DFT results

Calculations on orthorhombic Sn2La in Cmmm, orthorhombic with PET-OMAD-S (machine-learned potential) yield a volume of 27 Å³ per atom.

With MACE-MPA-0 (machine-learned potential), we obtain for monoclinic PdCoSi2 in P2_1, monoclinic a volume of 12 Å³ per atom.

With PBEsol, we obtain for hexagonal tantalum(III) nitride in P6_3/mmc, hexagonal a volume of 10 Å³ per atom. Measurements on it find a volume of 9.89 Å³/atom (diffraction).

Calculations on tetragonal PbAu2 in I4_1/amd, tetragonal with r2SCAN+SOC yield a volume of 21 Å³ per atom. In the lab, PbAu2 (Fd-3m) shows a volume of 20.75 Å³/atom (diffraction).

With PET-OMAD-S (machine-learned potential), we obtain for orthorhombic AlGaTi2 in Pmmm, orthorhombic a volume of 15 Å³ per atom.

Calculations on L10 GaMn with PBE yield a volume of 13 Å³ per atom.

Calculations on cubic Hf3SiO8 in P-43m, cubic with MACE-MPA-0+D3(BJ) (machine-learned potential) yield a volume of 10 Å³ per atom.

Calculations on L12 PdAu3 in Pm-3m with r²SCAN yield a volume of 17 Å³ per atom.

Calculations on rhombohedral carbon in R-3, rhombohedral with PBEsol yield a volume of 6 Å³ per atom. Experiment gives C (Fd-3m) a volume of 5.67 Å³/atom (293 K, diffraction).

Calculations on orthorhombic AgAu2Pt2Pd in Amm2, orthorhombic with EAM (force field) yield a volume of 16 Å³ per atom.

Calculations on rhombohedral Ga2ScYO6 in R3, rhombohedral with r²SCAN yield a volume of 11 Å³ per atom.

Calculations on tetragonal SnHfSi2O8 in I-4m2, tetragonal with MACE-MPA-0+D3(BJ) (machine-learned potential) yield a volume of 11 Å³ per atom.

Calculations on monoclinic TiZrN2 in C2/m, monoclinic with SevenNet-l3i5 (machine-learned potential) yield a volume of 11 Å³ per atom.

Calculations on monoclinic BiCdO2Cl in P2_1/m, monoclinic with PBE+D3 yield a volume of 20 Å³ per atom. Measurements on it find a volume of 18.65 Å³/atom (293 K, diffraction).

Calculations on rhombohedral PbSiCS in R3m, rhombohedral with PBE+D3(BJ) yield a volume of 22 Å³ per atom.

Calculations on monoclinic PtPd3GeSi3 in Pm, monoclinic with PBEsol yield a volume of 15 Å³ per atom.

Calculations on rutile TiO2 in P42/mnm with PBE yield a volume of 11 Å³ per atom. In the lab, it shows a volume of 10.41 Å³/atom (diffraction).

Calculations on TiGeSi in Fdd2 with CHGNet 0.3.0 (machine-learned potential) yield a volume of 15 Å³ per atom.

Calculations on monoclinic PbGeSi4C4Sn2 in Cm, monoclinic with PET-OMAD-S (machine-learned potential) yield a volume of 17 Å³ per atom.

With PBE, we obtain for CrPtTe2 in P-3m1 a volume of 23 Å³ per atom.

Calculations on CsCl-type iron rhodium with PBEsol yield a volume of 13 Å³ per atom. Measurements on it find a volume of 13.41 Å³/atom (diffraction).

With PBEsol, we obtain for cubic AgLi3Cl4 in Pm-3m, cubic a volume of 18 Å³ per atom.

Calculations on monoclinic Al2Ga2SiO8 in Cm, monoclinic with PBE yield a volume of 10 Å³ per atom.

Calculations on monoclinic Ni3PdSi4 in Pm, monoclinic with r²SCAN yield a volume of 13 Å³ per atom.

Calculations on trigonal HfSeTe in P3m1, trigonal with PBE+D3(BJ) yield a volume of 26 Å³ per atom.

With PBE, we obtain for tetragonal GaScN2 in P4/mmm, tetragonal a volume of 11 Å³ per atom.

With r²SCAN, we obtain for chalcopyrite-type zinc germanium diphosphide a volume of 20 Å³ per atom. In the lab, it shows a volume of 20.05 Å³/atom (diffraction).

Calculations on monoclinic Ga3InPAs3 in Pm, monoclinic with PET-OMat-S (machine-learned potential) yield a volume of 25 Å³ per atom.

With MACE-MPA-0+D3(BJ) (machine-learned potential), we obtain for rhombohedral scandium sesquioxide in R-3, rhombohedral a volume of 12 Å³ per atom. As measured, Sc2O3 (Ia-3) has a volume of 11.92 Å³/atom (diffraction).

Calculations on fluorite-type cobalt disilicide in Fm-3m, cubic with PBEsol yield a volume of 12 Å³ per atom. In experiments on CoSi2 (Fm-3m), the volume is 12.87 Å³/atom (diffraction).

With PBE, we obtain for orthorhombic NiPtFe2 in Pmmm, orthorhombic a volume of 13 Å³ per atom.

Calculations on orthorhombic AlCuTi2 in Pmmm, orthorhombic with PET-OMat-S (machine-learned potential) yield a volume of 15 Å³ per atom.